Calculated properties

HSE06 gives SnMn₃ (space group P6₃/mmc) a theoretical energy gap of 0.00 eV.

MS2 predicts that RuCrV₆ (space group Cmmm) (under an applied pressure of 20 GPa) has a theoretical energy gap of 0.00 eV.

LDA predicts that Ni₂Co₇ (space group P3̄1m) has a theoretical energy gap of 0.00 eV.

HISS+SOC predicts that ordered Sc₃Te₀.₅Se₀.₅ (space group Amm2) (under biaxial strain of +2% in the (001) plane) has a theoretical energy gap of 0.00 eV.

DD-r²SCANH predicts that BaNiF6 (space group R-3m) (+4.5% biaxial strain in the (0001) plane, other dimensions held) has a theoretical energy gap of 6.27 eV.

PBE0 predicts that chalcopyrite AlAgS₂ has a theoretical energy gap of 3.58 eV. When it is measured, the band gap is 3.13 eV (single crystal, room-temperature gap).

PBEsol0 predicts that InGaAs2 (space group P3m1) has a theoretical energy gap of 1.09 eV. As measured, Ga0.5In0.5As (alloy, F-43m) has a band gap of 0.72 eV (polycrystal, 300 K, direct, n = 5e16 to 2.5e18 cm-3, photoconductivity).

HSE06 gives AuCuK₂Cl₆ (space group I4/mmm) (under biaxial strain of +1% in the (001) plane) a theoretical energy gap of 1.27 eV.

HSE06 predicts that Ga₂MgSe₂S₂ (space group C2) has a theoretical energy gap of 2.66 eV.

PBEsol predicts that CdAsP (space group C2) (under an applied pressure of 1.5 GPa) has a theoretical energy gap of 0.00 eV.

HSE12 gives ordered In₀.₈Ga₀.₂N (space group I4̄) (under biaxial strain of +2.4% in the (001) plane) a theoretical energy gap of 1.06 eV. Experiment gives In0.8Ga0.2N (alloy, P63mc) a band gap of 0.98 eV (film, 10 K, photoluminescence).

r²SCAN predicts that Pb₆SSeTe₄ (space group Cm) (under biaxial strain of -3% in the (100) plane) has a theoretical energy gap of 0.84 eV.

HSE06 gives SbSc₃S₄Te₂ (space group Cm) a theoretical energy gap of 2.74 eV.

rev-vdW-DF2 predicts that GaI₂ (space group Cm) has a theoretical energy gap of 2.07 eV.

HISS predicts that C3H5N9 (space group P-1) (+1% biaxial strain in the (001) plane) has a theoretical energy gap of 5.20 eV.

r²SCAN predicts that BaCdTiSe4 (space group P21/m) has a theoretical energy gap of 1.64 eV.

HSE06 predicts that NbZrW2C4 (space group P2/m) has a theoretical energy gap of 0.00 eV.

HSE06 predicts that Pb₂SrBr₆ (space group R3̄m) (at the lattice parameters of CaPb₂Br₆) has a theoretical energy gap of 3.49 eV.

DD-RSH-CAM gives CuAl3As2S2 (space group P-4m2) (on the lattice of CuAl3As2Se2) a theoretical energy gap of 2.19 eV.

SCAN+rVV10 predicts that TeSe₃O₈ (space group C2) has a theoretical energy gap of 2.94 eV.

PBEsol+DMFT predicts that Ni₅Co₃ (space group I4̄m2) has a theoretical energy gap of 0.00 eV.

LDA gives Na₈SF₆ (space group R3̄) (at the lattice parameters of Ag₈SF₆) a theoretical energy gap of 2.63 eV.

GW (G0W0@r²SCAN) gives C₂H₁₂F₆N₆Ti (space group C2/m) (under biaxial strain of -1.2% in the (001) plane) a theoretical energy gap of 6.99 eV.

HSE06 predicts that ScTe (space group P6₃/mmc) (under biaxial strain of +1% in the (0001) plane) has a theoretical energy gap of 0.00 eV.